Computed values

Compound & Symmetry & Case & Method & Remark & Result & lab value \\
\hline
VAs₂O₆ & P2₁ & - & r2SCAN+U & - & largest local moment 1.49 μB; magnetization 0.00 T; magnetic energy difference ΔE = E_other − EFM (lowest-energy other order) -22 meV per magnetic atom & - \\
AuWSe₃ & C2/m & - & r2SCAN+rVV10 & - & enthalpy of formation -0.37 eV/atom & - \\
Ti2MnGe & F-43m & - & r2SCAN meta-GGA & - & largest local moment 2.76 μB; magnetization 0.19 T; abs(P(EF)) 87 % & - \\
ScZr₃N₅ & Cm & - & r2SCAN meta-GGA & - & calculated density 5.46 g cm⁻³; energy of cohesion 6.88 eV/atom & - \\
Cr₃B₂ & P4/mbm & - & r2SCAN meta-GGA & - & net spin moment 0.07 Bohr magnetons per atom & - \\
titanium nickel stannide & P6₃mc & - & r2SCAN meta-GGA & - & atomic volume 17.0 Å³ per atom & TiNiSn (F-43m): volume = 17.47 Å³/atom (diffraction) \\
dicobalt phosphide & Fm3̄m & - & r2SCAN meta-GGA & - & net spin moment 0.00 Bohr magnetons per atom & - \\
CsRuO₂ & Cmcm & - & HSE06 hybrid DFT & - & calculated bandgap 2.91 eV & - \\
GaMoO2 & P21/m & - & r2SCAN meta-GGA & - & enthalpy of formation -1.53 eV/atom & - \\
hollandite-type manganese(IV) oxide & - & - & r2SCAN+U, by a search for non-collinear orders & - & net magnetisation with non-collinear spins allowed 0.00 μB per formula unit & - \\
Lu(BH₄)₃ & Fm3̄c & species: H2, floor: H2 0.35 & r2SCAN meta-GGA & - & H₂ removal energy averaged over the entire H₂ content 0.41 eV per molecule; total mass fraction releasable as H₂ 5.51 % & - \\
CsTiTe2 & P-3m1 & - & r2SCAN meta-GGA & the magnetic order is undecided & net spin moment 0.25 Bohr magnetons per atom & - \\
phosphoryl nitride & I2₁2₁2₁ & - & r2SCAN meta-GGA & - & modulus of elasticity in shear 60 GPa; Young's modulus 133 GPa & - \\
Ta4P & Cmcm & no spin & r2SCAN+rVV10 & - & enthalpy of formation -0.49 eV/atom & - \\
filled skutterudite NaFe₄Sb₁₂ & - & double counting: fixed, bands: r2scan, kelvin: 600 & r2SCAN+DMFT at 600 K with a fixed double counting, paramagnetic & - & Eg (DMFT, paramagnetic) 0.0 eV; largest persistent on-site moment along one axis in the paramagnetic DMFT solution 0.78 μB; largest DMFT instantaneous on-site magnetic moment (z component) 1.76 μB & NaFe4Sb12 (Im-3): band gap = 0 eV (a metal, no gap) \\
trigermanium tetranitride & Cm & - & DD-r2SCANH with spin-orbit coupling & - & Eg^dir − Eg (DD-r2SCANH) 0.00 eV & - \\
Y4Co18NiOs & Imm2 & - & r2SCAN meta-GGA & - & calculated density 8.21 g cm⁻³; decomposition energy ΔEd (compound minus competing phases) 50 meV/atom; energy of cohesion 4.83 eV/atom; electronic density of states at the Fermi level N(EF) 0.77 per eV per atom & - \\
Fe2GeAs & P-6m2 & - & r2SCAN meta-GGA & - & enthalpy of formation 0.00 eV/atom & - \\
Mg₂Ge₂O₄(O₂) & C2 & - & a fit to the RPA's screening (on r2SCAN's bands) & - & range-separation parameter 1.32 Å⁻¹ & - \\
Hf3Pd4Bi4 & P-43m & - & r2SCAN meta-GGA & - & enthalpy of formation -0.47 eV/atom & - \\
Ag₃Cl₂F & I4/mmm & - & r2SCAN meta-GGA & - & enthalpy of formation -0.80 eV/atom & - \\
Ge₂TaO₆ & Pc & - & r2SCAN meta-GGA & - & atomic volume 14.4 Å³ per atom & - \\
Ba₂ThZr₄N₈ & I4/mmm & - & AFQMC on the volume (with the RPA's size correction) & - & AFQMC equilibrium volume 15.92 Å³ per atom; volume correction ΔV/V from AFQMC -0.6 %; B0 (AFQMC) 163 GPa & - \\
Mg2MnWN4 & I4/mmm & - & r2SCAN meta-GGA & - & largest local moment 3.67 μB; magnetization 0.00 T; abs(P(EF)) 0.00 %; magnetic energy difference ΔE = E_other − EFM (lowest-energy other order) -10 meV per magnetic atom & - \\